DFT results

1. Ag$_{2}$BaPbZn in No. 44: WC DOS within ~0.2 eV of E$_{F}$ 0.397 states/eV per atom
2. InAlB2N4 in I-42m: MACE-MPA-0 (machine-learned potential) atomic volume 9 Å3/atom
3. GaAl5P5Sb in P3m1: GFN1-xTB (tight binding) min. optical phonon freq. at Γ (imag. as negative) 25.77 cm-1
4. AlInSe$_{2}$ in No. 166: optB88-vdW heat of formation -0.8 eV per atom
5. As$_{3}$Ga$_{7}$P$_{2}$Sb$_{2}$ in No. 160, same cell size and shape as In$_{7}$P$_{2}$As$_{3}$Sb$_{2}$: TM calculated electronic band gap 0.0 eV
6. O$_{8}$Ta$_{2}$W in No. 1, same cell size and shape as V$_{2}$WO$_{8}$: DFT (PBEsol) median optical transition energy E$_{med}$ 6.260 eV
7. BiMnRb in No. 129: DFT (LDA) largest local magnetic moment (spin contribution) 3.543 Bohr magnetons, MAE per atom (> 0 for easy axis) 0.417 meV per atom, magneto-crystalline anisotropy energy (MAE) per volume (positive values favour an easy axis) 2.262 MJ/m³, element-resolved orbital moment for the most magnetic element 0.126 Bohr magnetons; vs expt.: ordered moment 4.24 μB (for Mn, at 4.2 K, by neutron diffraction, on a powder)
8. In$_5$GaAlSb$_7$ in R3m, no. 160: MS-B86bl DOS within ~0.4 eV of E$_{F}$ 0.544 states/eV per atom
9. Ir$_{2}$Ta$_{2}$Zn in No. 127: WC DOS within ~0.2 eV of E$_{F}$ 0.514 states/eV per atom
10. L12 Co$_{3}$V: hybrid DFT (HSE06) DOS within ~0.2 eV of E$_{F}$ 0.296 states/eV per atom, mean carrier speed at the Fermi energy 5.112 10⁵ m/s
11. PtSc$_{3}$ in No. 63: DFT (r2SCAN) DOS within ~0.2 eV of E$_{F}$ 1.302 states/eV per atom
12. Co$_{7}$Rh in No. 225: DFT (PBEsol) atomic volume 11 Å3/atom
13. TaWIrCo5 in Amm2: hybrid DFT (HSE06) calculated electronic band gap 0.0 eV
14. Al$_{2}$GaIr$_{2}$PdZr$_{3}$ in No. 38, same cell size and shape as Ti$_{3}$Ir$_{2}$PdGaAl$_{2}$: DFT (r2SCAN) mean nearest-neighbour (NN) spacing 2.597 Å, average of the 13 shortest interatomic distances from the Zr site 2.852 Å
15. CTe$_{2}$ in No. 136: DFT (LDA) calculated electronic band gap 0.7 eV
16. CN$_{5}$Nb$_{3}$Ti$_{3}$ in No. 156, same cell size and shape as Ti$_{3}$Cr$_{3}$CN$_{5}$: DFT (r2SCAN) DOS within ~0.4 eV of E$_{F}$ 0.395 states/eV per atom
17. CuGaTe$_{2}$ in No. 6: rev-vdW-DF2 ρ$_{calc}$ 6.247 g cm⁻³, mean nearest-neighbour (NN) spacing 2.664 Å, a 4.191 Å, b lattice parameter 4.153 Å, lattice constant c 5.937 Å, β (conventional cell) 92.22 °; vs expt.: CuGaTe2 (chalcopyrite, I-42d): density 5.99 g/cm³
18. Al$_{4}$CoPtRh$_{2}$ in No. 166, -1% equibiaxial strain in (0001): DFT (LDA) net magnetic moment μ 0.1 μB/atom
19. SrMgSi in Pnma, -2% uniaxial strain along [100]: revTPSS calculated electronic band gap 0.0 eV
20. AgPdV$_{2}$ in No. 123: HSEsol bulk elastic modulus 205 GPa
21. Cd2Zn2STe3 in R3m, on the lattice of Mg2Zn2STe3: DFT (r2SCAN) stiffness matrix element C33 98.19 GPa, stiffness matrix element C44 16.06 GPa, Hill-averaged Poisson ratio 0.352, polycrystalline longitudinal sound velocity 3.688 km s⁻¹, transverse elastic wave velocity in the polycrystal 1.761 km s⁻¹, Debye temperature from elastic wave velocities 192.8 K
22. GaPdPt$_{2}$Sc$_{4}$ in No. 166: HISS calculated electronic band gap 0.0 eV
23. ZrMoWO8 in Cm: hybrid DFT (HSE06) calculated direct band gap 4.215 eV
24. Co$_{5}$Fe$_{2}$Ni in No. 139, under uniaxial strain of -3% in the [001] direction, other dimensions fixed: hybrid DFT (HSE06) (remark: doubtful: the cells may be in different spin or electronic states, so their differences needn't come from the stated change) DOS within ~0.2 eV of E$_{F}$ 0.402 states/eV per atom, spin polarization near the Fermi level -47.78 %, largest local magnetic moment (spin contribution) 3.136 Bohr magnetons
25. Co$_{4}$Cu$_{3}$ in No. 139, under uniaxial strain of -3% in the [100] direction, other dimensions fixed: MEAM (force field) E$_{strain}$ 10.14 meV per atom, applied uniaxial stress (σ > 0 for tension) -9.924 GPa
26. LaScWO6 in P312: DFT (PBEsol) heat of formation -3.1 eV per atom
27. Ga$_{4}$Pd in No. 68: MACE-MPA-0 (machine-learned potential) heat of formation -0.2 eV per atom
28. AgBaHfLiS$_{4}$ in No. 112: MS1 atomic volume 25 Å3/atom
29. alpha-Ga2O3 in R-3c: hybrid DFT (HSE06) a 4.989 Å, lattice constant c 13.46 Å, ρ$_{calc}$ 6.437 g cm⁻³, mean nearest-neighbour (NN) spacing 1.926 Å, distance from oxygen to the closest atom in its first coordination shell 1.926 Å, largest O–ligand distance in the first coordination shell 2.078 Å; vs expt.: a = 4.979, c = 13.429 Å (α (corundum type), 297 K, X-ray diffraction), density 6.4762 g/cm³ (α (corundum type), 297 K, X-ray density)
30. H$_{3}$Nb$_{2}$Se$_{6}$Ta in No. 9: HSE06+D3 atomic volume 17 Å3/atom
31. KP$_{2}$Pb$_{2}$Rb in No. 156: PET-MAD-S 1.6 (machine-learned potential) stiffness matrix element C44 18.94 GPa, Hill-averaged Poisson ratio 0.241, polycrystalline longitudinal sound velocity 3.072 km s⁻¹, transverse elastic wave velocity in the polycrystal 1.795 km s⁻¹, Debye temperature from elastic wave velocities 186.4 K
32. AgBa$_{2}$In$_{7}$ in No. 115: LAK DOS within ~0.2 eV of E$_{F}$ 0.348 states/eV per atom